First-principles data

RhSn10Ge4SbO32 in Cm, pH: 7; a Pourbaix diagram (r2SCAN, with tabulated energies of ions and oxides); Gibbs free energy relative to the stable Pourbaix phases at 1.23 V and pH 7: 0.05 eV/atom; fraction of atoms, not counting oxygen and hydrogen, that pass into solution or the gas phase at pH 7 and a potential of 1.23 V: 31 %; PBR based on oxygen-containing solid products (pH 7, 1.23 V): 0.7
Zn5OS4 in I-4, pH: 7; a Pourbaix diagram (r2SCAN, with tabulated energies of ions and oxides); Gibbs free energy relative to the stable Pourbaix phases at 1.23 V and pH 7: 3.19 eV/atom; fraction of atoms, not counting oxygen and hydrogen, that pass into solution or the gas phase at pH 7 and a potential of 1.23 V: 100 %; PBR based on oxygen-containing solid products (pH 7, 1.23 V): 0.0